With DFT (r2SCAN), we obtain for TaPt2Ni (space group I4/mmm, no. 139) (+1% uniaxial deformation along [001]) a volume of 14.6 Å³/atom.

Calculations on Ta3Nb2Rh (space group P4/mmm, no. 123) (+1.5% (001) biaxial strain) with DFT (r2SCAN) yield a volume of 17.5 Å³/atom.

With DFT (PBEsol), we obtain for AlB2-type HfB2 (space group P6/mmm) a volume of 9.7 Å³/atom. In the lab, HfB2 (P6/mmm) shows a volume of 9.90 Å³/atom (diffraction).

With DFT (PBEsol), we obtain for Na2Te5 (space group C2/m, no. 12) a volume of 32.3 Å³/atom.

With BEEF-vdW, we obtain for V2MoSi2 (space group P4/mbm, no. 127) a volume of 13.6 Å³/atom.

With PET-MAD-S 1.6+D3(BJ) (machine-learned potential), we obtain for C4H6N2Se4 (space group P-1, no. 2) (at a pressure of 1 GPa) a volume of 12.5 Å³/atom.

With DFT (r2SCAN), we obtain for RuZrNbN2 (space group R3m, no. 160) a volume of 12.5 Å³/atom.

With DFT (r2SCAN), we obtain for CaZr4N5 (space group I4/m, no. 87) a volume of 12.4 Å³/atom.

Calculations on ZrRhAs (space group P4/nmm, no. 129) with OFR2 yield a volume of 19.7 Å³/atom.

Calculations on Cr6FeCo5 (space group Immm, no. 71) with DFT (PBEsol) yield a volume of 11.0 Å³/atom.

Calculations on BaRhIrSn2 (space group P4/nmm, no. 129) with DFT (PBEsol) yield a volume of 22.8 Å³/atom.

With DFT (PBEsol), we obtain for Ru3Pt2Ni (space group P3m1) a volume of 13.5 Å³/atom.

Calculations on HgAsSb (space group P3m1) (-1% biaxial strain in the (0001) plane) with hybrid DFT (HSE06) yield a volume of 26.3 Å³/atom.

With DFT (r2SCAN), we obtain for ZnTe (space group P63/mmc, no. 194) a volume of 23.7 Å³/atom. In the lab, ZnTe (F-43m) shows a volume of 28.08 Å³/atom (diffraction).

Calculations on Ba3Sc4O9 (space group R-3, no. 148) (-2% (0001) biaxial strain) with DFT (PBEsol) yield a volume of 13.7 Å³/atom.

Calculations on InB3N2P2 (space group Pm, no. 6) with DFT (r2SCAN) yield a volume of 15.5 Å³/atom.